Task: estimate the rev-vdW-DF2 result for hexagonal MoTaS₂Se₂ [P6̄m2].
Answer: mass density 6.942 g/cc, ⟨dNN⟩ 2.507 Å, length of lattice vector a 3.311 Å, lattice parameter c 12.57 Å and average distance from the Ta site to its 6 nearest neighbors 2.475 Å

Q: What does PBEsol give for tetragonal Pb₃Cd₂S₅ [I4/mmm] (biaxially strained by +1.5% in the (100) plane)?
A: The energy difference ΔE with respect to the unstrained lattice is 3.663 meV per atom and the avg. in-plane stress (+ = tension) is 1.638 GPa.

Task: estimate the r2SCAN result for monoclinic Ga₂Si₂O₇ [C2/m] (-2.4% axial strain in the [001] direction).
Answer: longest Si–X distance (X = first-shell neighbor) 1.635 Å and average Poisson strain 0.750 %

Q: What does r2SCAN give for monoclinic MnPt₂Co₃ [C2/m] (+1.5% axial strain in the [010] direction) (remark: doubtful)?
A: The energy difference ΔE with respect to the unstrained lattice is 1.076 meV per atom and the longitudinal stress in uniaxial tension (+) or compression (−) is 1.860 GPa.

Task: estimate the HSE06 result for cubic Sc₂Rh₆B [Fm3̄m].
Answer: calculated band gap 0.00 eV

Task: estimate the evGW@r2SCAN result for monoclinic ordered Bi₂Te₂Se₀.₅S₀.₅ [P2/m] (uniaxial [010] strain of -2.25%, laterally clamped).
Answer: calculated band gap 0.69 eV

Q: What does LDA give for orthorhombic Cd₆SSe₂Te₃ [Pmm2] (remark: doubtful: it includes the strain energy of another functional's geometry)?
A: The enthalpy of formation is -0.44 eV per atom.

Task: estimate the rMS-RPBEl result for GdAgIn [P-62m] (remark: doubtful: it includes the strain energy of another functional's geometry).
Answer: enthalpy of formation -0.47 eV per atom

Task: estimate the r2SCAN+rVV10 result for GeSc4Se7 [P-3m1].
Answer: mass density 4.650 g/cc, ⟨dNN⟩ 2.672 Å, length of lattice vector a 3.881 Å, lattice parameter c 22.05 Å and average distance from the Sc site to its 6 nearest neighbors 2.733 Å

Task: estimate the PBEsol result for GaAl2As3 [P3m1] (remark: doubtful).
Answer: static k value 13.0

Q: What does HISS give for cubic Cr₇Ge [Pm3̄] (biaxially strained by +2% in the (111) plane)?
A: The average DOS within approximately ±0.2 eV of the Fermi level is 0.469 states/eV per atom, the energy difference ΔE with respect to the unstrained lattice is 5.411 meV per atom and the avg. in-plane stress (+ = tension) is 3.767 GPa.

Q: What does r2SCAN+rVV10 give for trigonal Pb₂CdBr₆ [P3̄1m]?
A: The cell volume per atom is 33.4 Å3/atom.

Task: estimate the r2SCAN result for Au9In3Bi2Sb [R3] (remark: doubtful).
Answer: lattice parameter c 18.34 Å and longest In–X distance (X = first-shell neighbor) 3.598 Å

Q: What does LDA give for monoclinic C₆H₆S₆ [P2₁/c] (+1.6% axial strain in the [010] direction)?
A: The calculated band gap is 2.29 eV.

Q: What does PBEsol+DMFT give for CoPt3Mn4 [C2/m] (remark: not the ground state)?
A: The calculated band gap is 0.00 eV.

Q: What does rev-vdW-DF2 give for trigonal ordered W₀.₅Mo₀.₅Se₀.₂₅Te₁.₇₅ [P3m1]?
A: The calculated band gap is 0.45 eV.

Task: estimate the PET-OMat-S (machine-learned potential) result for tetragonal RuNiAl₂ [P4/mmm].
Answer: lowest optical phonon frequency at Γ (imaginary shown as negative) 177.7 cm-1

Q: What does LDA give for tetragonal SrRu₂Sn₂ [I4/mmm]?
A: The cell volume per atom is 21.9 Å3/atom.

In the lab, Li (Im-3m) shows a bulk modulus of 13.3 GPa (single crystal, from single-crystal elastic constants).
Q: What does BLYP give for tetragonal Li [I4/mmm]?
A: The bulk modulus is 14 GPa.

Task: estimate the r2SCAN result for monoclinic YScN₂ [C2].
Answer: length of lattice vector a 5.779 Å, lattice parameter b 10.00 Å, lattice parameter c 5.774 Å, mass density 5.131 g/cc, ⟨dNN⟩ 2.294 Å and interaxial angle β in the conventional cell 109.6 deg

Task: estimate the r2SCAN result for HgZn3S4 [P-43m] (P-42m order).
Answer: energy per atom referenced to the P4̄3m atomic arrangement 0.001 meV per atom

Task: estimate the HSE06 result for tetragonal HfMn₂Ni₉ [P4/mmm] (+0.75% axial strain in the [100] direction).
Answer: calculated band gap 0.00 eV

Task: estimate the r2SCAN result for C4H12Cl2CoN20 [P4nc].
Answer: total magnetic moment per atom 0.03 μ_B/atom

Q: What does r2SCAN give for orthorhombic Ti₄CoCu₃ [Pmm2]?
A: The enthalpy of formation is -0.10 eV per atom.

Task: estimate the optB88-vdW result for α-NaHg.
Answer: average DOS within approximately ±0.4 eV of the Fermi level 0.378 states/eV per atom

Q: What does SCAN give for PbBiSbB2O7 [R3] (on the lattice of BaBiSbB2O7)?
A: The calculated band gap is 2.44 eV.

Q: What does PET-MAD-S 1.6 (machine-learned potential) give for tetragonal Li₂BaAsP [I4mm]?
A: The Hill-averaged shear modulus GH is 39.96 GPa, the Young's modulus (Voigt–Reuss–Hill average) is 91.63 GPa, the elastic stiffness coefficient c11 is 103.7 GPa, the elastic stiffness coefficient c12 is 24.34 GPa, the elastic stiffness coefficient c13 is 17.68 GPa and the elastic stiffness coefficient c33 is 70.12 GPa.

Task: estimate the RS-DDH result for tetragonal LiLa₂AuO₂Te₂ [P4̄m2].
Answer: calculated Eg^dir 2.203 eV

Task: estimate the PET-MAD-S 1.6+D3(BJ) (machine-learned potential) result for tetragonal ordered Cd₀.₈Mg₀.₂S [I4̄m2].
Answer: bulk modulus 62 GPa

Task: estimate the HLE16 result for tetragonal Rb₂TeO₂F₄ [I4/m] (-2.25% axial strain in the [100] direction).
Answer: power reflection coefficient at 589 nm 3.594 %, RI at 589 nm 1.468, extinction coefficient k at 589 nm 0.000, RI at 193 nm 0.836 and extinction coefficient k at 193 nm 0.740

Task: estimate the r2SCAN result for tetragonal MnCo₂Ni [I4̄m2] (at the lattice parameters of WCo₂Ni).
Answer: ⟨dNN⟩ 2.538 Å and average distance from the Mn site to its 12 nearest neighbors 2.548 Å

Task: estimate the LDA result for rhombohedral Sc₄PtInAlGa [R3m] (remark: doubtful: it includes the strain energy of another functional's geometry).
Answer: enthalpy of formation -0.70 eV per atom